Simulation summary

We ran r2SCAN+U on F$_{4}$H$_{2}$Ni$_{3}$O$_{2}$ (#31) and found that its cell volume per atom is 9 A^3/atom.
When Bi6Mg3Te2Br8 (P-1) is calculated with r2SCAN, the calculated smallest direct gap is 1.36 eV.
When C$_{2}$La$_{2}$Th (#164) is calculated with PBEsol, the electrical resistivity at 300 K is 44 μΩ-cm.
We ran r2SCAN+rVV10 on (C6H2O2Cl2)(Cl2) (P-1) and found that its cell volume per atom is 15 A^3/atom.
When BaFe2O4 (P6322) is calculated with r2SCAN, the magnetization M is 0.0 Bohr magnetons per atom.
When As$_{8}$Cl$_{2}$S$_{9}$ (#1) is calculated with r2SCAN+D4, the formation energy per atom is -0.2 eV per atom.
When O$_{3}$SiZn (#67) (compare: mixture) is calculated with RPBE, the V$_{RPBE}$ is 14.74 A^3/atom and the RPBE enthalpy of formation ΔH$_{f}$ at 0 K is -2.105 eV per atom. As measured, O3SiZn (C2/c) has a volume of 11.05 Å³/atom (diffraction). As measured, O3SiZn (phase not stated) has a formation enthalpy of -1260 kJ/mol (298 K).
We ran r2SCAN+U on Ca2MnGeO6 (P21/c) and found that its cell volume per atom is 10 A^3/atom.
When Fe$_{4}$Rh$_{3}$Ru (#229) (double counting: fixed, kelvin: 600) is calculated with PBEsol+DMFT at 600 K with a fixed double counting, the magnetic-ion contribution to the states at the poorer edge of the DMFT gap (0 if there is no gap or a wide band sets it) is 0.0 %.
We ran r2SCAN on PbGeF6 (R-3m) and found that its cell volume per atom is 24 A^3/atom.
We ran r2SCAN on Au$_{4}$In$_{2}$Y$_{3}$ (#38) and found that its cell volume per atom is 22 A^3/atom.
When AgF$_{6}$FePd (#51) is calculated with r2SCAN+U, the maximum atomic magnetic moment μ$_{max}$ is 4.02 μ_B, the net magnetization is 0.00 T and the energy gain of the FM state over the most stable alternative spin configuration is -161 meV per magnetic atom.
When Cl$_{6}$LiMnV (#149) is calculated with PBEsol+U (remark: relaxed again to a c axis 8% longer than its try's; without LO-TO splitting), the highest optical phonon frequency at Γ is 336 cm-1.
We ran r2SCAN+D4 on Br$_{6}$Li$_{3}$Mo (#189) and found that its formation energy per atom is -1.3 eV per atom.
We ran r2SCAN+rVV10 on Cs4IrSbCl12 (P4/mmm) and found that its formation energy per atom is -1.6 eV per atom.
When Be$_{3}$Fe (#221) is calculated with r2SCAN, the maximum atomic magnetic moment μ$_{max}$ is 1.85 μ_B, the net magnetization is 0.59 T, the abs(P(E$_{F}$)) is 57 % and the energy gain of the FM state over the most stable alternative spin configuration is 184 meV per magnetic atom.
When Pd3Bi (Cmcm) is calculated with r2SCAN, the magnetization M is 0.0 Bohr magnetons per atom.
When H$_{2}$MgO$_{2}$ (#5) is calculated with r2SCAN+rVV10, the formation energy per atom is -1.9 eV per atom. Measurements on H2MgO2 (P-3m1) find a formation enthalpy of -924.3 kJ/mol (at 298 K).
We ran PBE on Ba$_{2}$Br$_{2}$EuI$_{4}$ (#2) and found that its calculated smallest direct gap is 1.26 eV.
We ran PBE on Br$_{4}$K$_{2}$Pt (#123) and found that its cell volume per atom is 36 A^3/atom.
We ran HSEsol on Al$_{2}$BaSiTe$_{6}$ (#1) and found that its magnetization M is 0.0 Bohr magnetons per atom.
When BaS$_{4}$Y$_{2}$ (#62) is calculated with HSE06, the calculated energy gap is 2.7 eV.
When F$_{9}$Li$_{7}$V (#8) is calculated with PBEsol, the bandwidth W of the frontier d states is 2.17 eV, the maximum hopping amplitude t$_{max}$ of the frontier d bands is 0.549 eV and the energy spread of the frontier d-orbital levels is 0.15 eV.
When InS (#140) is calculated with r2SCAN+rVV10, the formation energy per atom is -0.6 eV per atom. Experimentally, InS (Pnnm) has a formation enthalpy of -32 kcal/mol (298 K).